Simulation summary

Calculations on MgPbSSe (No. 186) (at 1 GPa) with rVV10 yield an atomic volume of 27 Å3/atom.

Calculations on BaMg2Sb2 (No. 164) with hybrid DFT (HSE06) (remark: doubtful: it includes the strain energy of another functional's geometry) yield a formation energy of -0.9 eV per atom.

Calculations on trigonal BaSi2 (No. 164) (under biaxial strain of -1.5% in the (10-10) plane) with SOGGA (remark: without LO-TO splitting) yield a highest optical phonon frequency at Γ of 445 cm-1. Experiment gives BaSi2 (orthorhombic, Pnma) a highest zone-centre phonon of 486 cm⁻¹ (film, Raman microscopy).

With PBEsol+DMFT, we obtain for CrIr3 (No. 10) (remark: not the ground state) a largest long-lived d-shell local moment in the paramagnetic state of 1.335 Bohr magnetons, a max. d-shell μ_inst of 2.446 Bohr magnetons and a quasiparticle mass enhancement of 1.885.